PBEsol run on hexagonal magnesium sulfide (MgS) (space group P63mc) finished: volume = 22.5 Å³ per atom; vs measured: MgS (Fm-3m): volume = 17.61 Å³/atom (diffraction)